First-principles data

| Crystal | Symmetry | System | Functional | Volume [Å³/atom] | measured |
|---|---|---|---|---|---|
| Mo4SeTe7 | Pm | - | rev-vdW-DF2 | 25 | - |
| hexagonal tantalum silver sulfide TaAgS₂ | P6₃mc, #186 | - | vdW-DF-cx | 18 | - |
| tetragonal ordered Hf₀.₅Zr₀.₅Ge₀.₅Si₀.₅O₄ | I4̄, #82 | superlattice with a 1 + 1 repeat | MACE-MPA-0 (machine-learned potential) | 10 | - |
| InAl2PAs2 | Imm2 | - | DFT-PBE | 24 | - |
| LaGe2 | P6/mmm | - | MACE-MPA-0 (machine-learned potential) | 24 | - |
| monoclinic ordered Hf₀.₅Ti₀.₅NbN₂ | P2/m, #10 | - | DFT-r2SCAN | 11 | - |
| tetragonal ordered Mg₀.₅Cd₀.₅O | P4̄m2, #115 | - | WC | 14 | - |
| tetragonal Li₂NbO₇SrTa | P4/mmm, #123 | superlattice with a 2 + 2 repeat | MACE-MPA-0+D3(BJ) (machine-learned potential) | 12 | - |
| orthorhombic scandium niobium oxide ScNbO₄ | Cmmm, #65 | - | DFT-PBE | 12 | - |
| orthorhombic S₄SiTi | Cmmm, #65 | - | PET-OMAD-S (machine-learned potential) | 18 | - |
| Au | - | - | RPBE+D3 | 18 | volume = 16.96 Å³/atom (diffraction) |
| hexagonal cobalt germanide Co₃Ge₂ | P6̄m2, #187 | - | DFT-PBEsol | 12 | - |
| monoclinic PdAuSn₄Bi₄ intermetallic | C2, #5 | superlattice with a 1 + 1 repeat | DFT-r2SCAN | 27 | - |
| trigonal ordered Cd₀.₂₅Hg₀.₂₅Zn₀.₅S | P3m1, #156 | superlattice with a 1 + 1 repeat | PBE+D3(BJ) | 22 | - |
| trigonal ordered MoSTe₀.₅Se₀.₅ | P3m1, #156 | superlattice with a 1 + 1 repeat | PBE+D3(BJ) | 19 | - |
| 2H-AgCoO2 | P63/mmc | - | DFT-PBEsol | 11 | - |
| monoclinic ordered W₀.₅Mo₀.₅PSb | Cm, #8 | - | rSCAN | 18 | - |
| monoclinic ordered BeI₀.₅Br₁.₅ | Cm, #8 | - | rev-vdW-DF2 | 28 | - |
| Hg2SSe | P-4m2 | - | DFT-PBE | 29 | - |
| hcp Ag | - | - | r²SCAN+D3(BJ) | 17 | volume = 17.81 Å³/atom (diffraction) |
| hexagonal lithium scandium sulfide LiScS₂ | P6̄m2, #187 | - | DFT-PBEsol | 20 | - |
| rhombohedral ordered Sn₀.₅Ge₀.₅Te | R3m, #160 | superlattice with a 4 + 4 repeat | DFT-PBEsol | 29 | - |
| Hf2Co4SiGe | P4/mmm | 1 + 1 superlattice | MACE-MPA-0 (machine-learned potential) | 13 | - |
| Hg2PbGeO6 | R-3 | 1 + 1 superlattice | revPBE | 13 | - |